According to PET-OMAD-S+D3(BJ) (machine-learned potential), MgO in Fm-3m (-1.2% biaxial strain in the (001) plane) has a volume per atom of 9.0 Å^3/atom. In experiments on unstrained MgO (Fm-3m), the volume is 9.34 Å³/atom (diffraction).
According to DFT-PBE, Al4C2Ge in R3m has a volume per atom of 14.7 Å^3/atom.
At the rev-vdW-DF2 level, GeBi3SbTe7 in P3m1, #156 shows a volume per atom of 32.9 Å^3/atom.
According to optB88-vdW, WZr3SeTe7 in Pm, #6 has a volume per atom of 30.3 Å^3/atom.